First-principles data

## h-ScN (space group P6₃/mmc)
LDA results
average volume per atom: 12.9 Å³/atom
measured: ScN (Fm-3m): volume 11.39 Å³/atom (diffraction)

## cubic SrTiO3 (space group Pm-3m)
r2SCAN results
average volume per atom: 12.0 Å³/atom
measured: volume 11.91 Å³/atom (diffraction)

## AlSbO₄ (space group P3₁21), biaxial ε∥ = -1.5%, (0001) plane
PET-OMAD-S (machine-learned potential) results
average volume per atom: 15.1 Å³/atom

## SiGe (space group I4̄m2)
r2SCAN results
average volume per atom: 16.9 Å³/atom

## chalcopyrite GaAgSe₂
PET-OMat-S (machine-learned potential) results
average volume per atom: 25.8 Å³/atom
measured: volume 24.42 Å³/atom (diffraction)

## tin silicide Sn₂Si₃ (space group Cm), biaxial ε∥ = +1%, (001) plane
LDA results
average volume per atom: 25.4 Å³/atom

## Ni₂YB₂C (space group I4/mmm)
MS2 results
average volume per atom: 10.7 Å³/atom

## Ga₅P₂As₂Sb (space group R3m), biaxial ε∥ = -1.5%, (0001) plane
PBE results
average volume per atom: 23.2 Å³/atom

## tantalum niobium nitride TaNbN₂ (space group P6̄m2)
PET-OMat-S (machine-learned potential) results
average volume per atom: 11.0 Å³/atom

## MnP-type NiSi
r2SCAN results
average volume per atom: 11.9 Å³/atom
measured: volume 12.09 Å³/atom (diffraction)

## yttrium iron cobalt boride Y₂FeCo₃B₄ (space group C222), +2.4% strain applied along the [001] axis
PBEsol results
average volume per atom: 11.7 Å³/atom

## intermetallic AgAl (space group P6̄m2), biaxial ε∥ = -2%, (0001) plane
EAM (force field) results
remark: doubtful: it relaxed to a cell whose proportions differ from the given one's by over 8%
average volume per atom: 16.5 Å³/atom
measured: unstrained AgAl (R-3m): volume 17.18 Å³/atom (diffraction)

## LaPd2Ge2 (space group I4/mmm), -1.5% uniaxial strain along [001]
optB88-vdW results
average volume per atom: 20.2 Å³/atom

## lanthanum lutetium aluminum oxide LaLuAl₂O₆ (space group I4̄2m)
LDA results
average volume per atom: 10.1 Å³/atom

## intermetallic Ti₂Ga (space group P6₃/mmc)
LDA results
average volume per atom: 15.1 Å³/atom
measured: volume 16.15 Å³/atom (diffraction)

## Li2W2O7 (space group P-1)
PBEsol results
average volume per atom: 12.4 Å³/atom
measured: volume 12.26 Å³/atom (diffraction)